HSE06 run on PbCd3SeTe3 (space group Pmm2), +1% biaxial strain in the (001) plane, other dimensions held finished: theoretical band gap = 1.70 eV
HSE06+D3(BJ) run on WMo2TiSe8 (space group P3m1) finished: theoretical band gap = 0.00 eV
r2SCAN run on Cd2SSe2Zn (space group Cmc21, #36), under uniaxial strain of +1.2% in the [100] direction finished: theoretical band gap = 1.48 eV
HSEsol run on Li7Mg5Ni4Ag2 (space group Cm) finished: theoretical band gap = 0.00 eV
HSE12s+SOC run on AlRu2Y3 (space group P4/mmm, #123), fixed Y3Ru2In cell finished: theoretical band gap = 0.00 eV
HSE06 run on Bi2NaO12Ti4Tl (space group Amm2, #38) finished: theoretical band gap = 3.17 eV
MS-B86bl run on C8H9NSe (space group P-1, #2) finished: theoretical band gap = 2.31 eV
r2SCAN run on BiEuLi (space group P63/mmc, #194), fixed LiBaBi cell finished: theoretical band gap = 0.00 eV
AK13 run on FGaS (space group Amm2, #38) finished: theoretical band gap = 3.83 eV
HSE06 run on NaAg2AlCl6 (space group Fm-3m) finished: theoretical band gap = 3.08 eV
HSE06 run on CoGeMn2 (space group P4/mmm, #123), (001) plane strained biaxially by +1.5% (remark: doubtful: it relaxed to a cell whose proportions differ from the given one's by over 8%) finished: theoretical band gap = 0.00 eV
HSE06 run on Se4Si3 (space group C2/m, #12) finished: theoretical band gap = 0.00 eV
rVV10 run on C8H6N2O2Te4 (space group P-1, #2), (010) plane strained biaxially by +2% finished: theoretical band gap = 0.00 eV
HSE06+D3(BJ) run on MgTe (magnesium telluride) (space group P-3m1, #164) finished: theoretical band gap = 2.44 eV; vs experiment: MgTe (F-43m): band gap = 3.5 eV (quoted in the Experimental column of Table 1)
HSE06 run on C3Ge2Sn3 (space group Pm, #6), under uniaxial strain of +0.75% in the [100] direction finished: theoretical band gap = 0.00 eV
RS-DDH run on SiO2 (space group I41/amd), started as anatase finished: theoretical band gap = 9.92 eV; vs experiment: SiO2 (phase not stated): band gap = 9.1 eV (298 K)
optB88-vdW run on TiRu2Si (space group Fm-3m), +1% uniaxial strain along [110], other dimensions held finished: theoretical band gap = 0.00 eV; vs experiment: unstrained TiRu2Si (Fm-3m): band gap = 0.24 eV (polycrystal)
HSE06 run on Au4Ca5Mg (space group P4/mmm, #123), under uniaxial strain of -2.4% in the [001] direction finished: theoretical band gap = 0.00 eV
HSE06+D3(BJ) run on C8H6N2O2Se4 (space group P-1, #2) finished: theoretical band gap = 1.31 eV
TPSS run on AgAlS2 (space group P3m1), +3% shear strain between [1-100] and [0001] finished: theoretical band gap = 1.96 eV; vs experiment: unstrained AgAlS2 (chalcopyrite, I-42d): band gap = 3.13 eV
PBE0 run on Ag2F5In (space group Cmcm, #63), (010) plane strained biaxially by +1% finished: theoretical band gap = 3.70 eV
HSEsol run on AgIn6NiPd4 (space group I4/mmm, #139) finished: theoretical band gap = 0.00 eV
BLYP run on SeTeZr (space group P1, #1), P1 ordered phase, 54% dissimilar pairs finished: theoretical band gap = 0.00 eV
r2SCAN run on ordered Sc0.5Ga0.5N (space group P-3m1, #164) finished: theoretical band gap = 0.93 eV
DD-r²SCANH run on Al2C6Cl10N2S4 (space group P-1, #2), pressurized to 0.5 GPa finished: theoretical band gap = 2.43 eV
r2SCAN run on Al3Co2Mo (space group P4/mmm, #123) finished: theoretical band gap = 0.00 eV
evGW@r²SCAN run on F3Kr (space group P21/c, #14), pressurized to 1 GPa finished: theoretical band gap = 7.90 eV
MGGAC run on CoFe2NiPt2 (space group P4mm, #99) finished: theoretical band gap = 0.00 eV
r²SCAN+SOC run on Nb3Se4 (space group P63/m) finished: theoretical band gap = 0.00 eV; vs experiment: band gap = 0 eV (a metal, no gap)
HISS run on Au7AgCuSn3 (space group Imm2), +1.2% uniaxial strain along [010] finished: theoretical band gap = 0.00 eV
PBEsol+SOC run on Ru4Si3Ge (space group R3), -2.4% uniaxial strain along [1-100] finished: theoretical band gap = 0.00 eV
TASK run on ordered Ga0.25Al0.75N (space group R3m, #160) finished: theoretical band gap = 4.21 eV; vs experiment: Ga0.25Al0.75N (alloy, wurtzite, P63mc): band gap = 5.25 eV (film, 300 K, deep-UV photoluminescence)